Computed values

## tetragonal Pb2SeS (P4/mmm)
MACE-MPA-0 (machine-learned potential) results
elastic Debye temperature: 188.2 K

## monoclinic titanium trisulphide (P2_1/m)
r2SCAN+D3(BJ) results
lattice constant a: 4.977 Å
lattice constant b: 3.399 Å
lattice constant c: 8.780 Å
density: 3.247 g/cm³
mean distance to the nearest neighbour: 2.242 Å
β of the conventional cell: 97.28 °
experiment: a = 4.968, b = 3.401, c = 8.81 Å (295 K, powder X-ray diffraction, on the paper's own axes), density 3.22 g/cm³ (pycnometry)

## GeSi2N4 (P21/m), neutral H interstitial, 28-atom cell
DFT (PBE) results
remark: doubtful: the moment doesn't fit the electron count, so bands are partly filled on this k-mesh
net spin moment of the cell: 0.833 μB
largest spin moment on one atom: 0.144 μB

## trigonal TiSnPtSe6 (P3m1), As substitutional on Se (As_Se) (site 1 of 6), 1/24 substitution
DFT (PBE) results
density of states within about 0.4 eV of the Fermi level: 0.352 states/eV per atom

## WMoSe3Te (P3m1)
HSE06 hybrid DFT results
computed widest gap near the Fermi level: 1.177 eV
computed gap between filled and empty levels: 1.177 eV

## β-trisilicon tetranitride (P6_3/m), neutral Li in an interstitial position (Li_i), Si-rich case, periodic cell with 28 atoms
optB88-vdW results
remark: doubtful: it includes the strain energy of another functional's geometry
formation energy: 2.3 eV

## Hf2ZrTiS8, neutral S vacancy (V_S) (next to 1 Hf and 2 Ti) in a sheet, 36-atom simulation cell
DFT (PBEsol) results
height between the outermost atoms: 3.100 Å
mean outward shift of the defect site's first shell of neighbours: 0.399 Å
largest shift of a host atom: 0.409 Å

## orthorhombic Cd2ZnSeTe2 (Imm2), (010) surface plane, thickness t = 6.6 Å
DFT-LDA results
remark: doubtful: it includes the strain energy of another functional's geometry
surface energy: 0.4 J/m²

## hexagonal WSn2 (P6_222), (0001) surface plane, thickness t = 12.5 Å
DFT (PBE) results
surface energy: 0.8 J/m²

## rhombohedral Al2CTe (R3m), (11-20) surface plane, thickness t = 5.4 Å
DFT (PBEsol) results
electron affinity: 4.3 eV

## trigonal In2PAs (P3m1), Sn substitutional on In (Sn_In) (next to 3 As and 1 P), 1/18 substitution
DFT (PBE) results
lattice constant a: 4.303 Å
lattice constant c: 6.992 Å
mean distance from the doped site to its 4 nearest neighbours: 2.653 Å
change in volume per atom: 0.605 %

## VInB2O6 (R-3)
DFT (PBE) results
remark: doubtful
largest spin moment on one atom: 1.843 μB

## orthorhombic In3Sb (Pmm2)
DFT (PBEsol) results
density of states within about 0.4 eV of the Fermi level: 0.428 states/eV per atom

## orthorhombic Ni2GeSi (Pmn2_1), (010) surface plane, thickness t = 16.0 Å
DFT (PBE) results
work function: 4.6 eV

## hexagonal InScS3 (P6_3/mmc)
DFT (PBE) results
volume: 24 Å³ per atom

## 1T-PtSe2 (P-3m1), under -1.5% of biaxial strain in the (0001) plane
PBE+D3(BJ) results
density of states within about 0.4 eV of the Fermi level: 0.260 states/eV per atom

## trigonal TaW2 (P-3m1)
DFT (PBEsol) results
density of states within about 0.2 eV of the Fermi level: 0.447 states/eV per atom

## Mg3SnPb2S3Se3 (Cm)
DFT (PBEsol) results
remark: doubtful: it includes the strain energy of another functional's geometry
energy of mixing from MgPbSSe and MgSnSSe in the R3m structure: 0.920 meV/atom

## Sn2SiGe3 (Imm2)
DFT (PBE) results
remark: doubtful: it includes the strain energy of another functional's geometry
formation energy: 0.1 eV per atom

## rhombohedral Ti4C3N (R-3m)
r2SCAN meta-GGA results
density of states within about 0.2 eV of the Fermi level: 0.195 states/eV per atom

## Mg2AuCd (Fm-3m), (110) surface, 9.4 Å film
PBE+D3(BJ) results
remark: doubtful: it includes the strain energy of another functional's geometry
surface energy: 1.1 J/m²

## trigonal ZrSSe (P3m1), 2D sheet, 2-layer-thick film
rev-vdW-DF2 results
mean distance to the nearest neighbour: 2.608 Å
height between the outermost atoms: 9.062 Å
mean spacing of the layers: 6.021 Å

## hexagonal Ga2TeSe (P6_3mc)
PBE+D3 results
computed widest gap near the Fermi level: 0.608 eV
computed gap between filled and empty levels: 0.608 eV
experiment: GaTe0.5Se0.5 (alloy, monoclinic, C2/m): band gap 1.8 eV (nanostructure, photoluminescence)

## trigonal In2GaTe2Se (P3m1), Al substitutional on Ga (Al_Ga), 1/4 substitution
DFT (PBEsol) results
density of states within about 0.4 eV of the Fermi level: 0.395 states/eV per atom